Benchmark for DyCrO3 (Pnma)

Volume
- calculated, r²SCAN+U: 10.91 Å³/atom
- calculated, GGA-PBE: 11.08 Å³/atom
- calculated, PBE+U: 11.36 Å³/atom
- calculated, r²SCAN+rVV10: 10.77 Å³/atom
- calculated, r²SCAN: 10.87 Å³/atom
- expt.: 11.01 Å³/atom (diffraction)
- expt.: 10.97 Å³/atom (diffraction)

Density
- calculated, r²SCAN+U: 7.99 g/cm³
- calculated, r²SCAN+rVV10: 8.09 g/cm³
- calculated, r²SCAN: 8.02 g/cm³
- calculated, GGA-PBE: 7.87 g/cm³
- expt.: 7850 kg/m³, or 7.85 g/cm³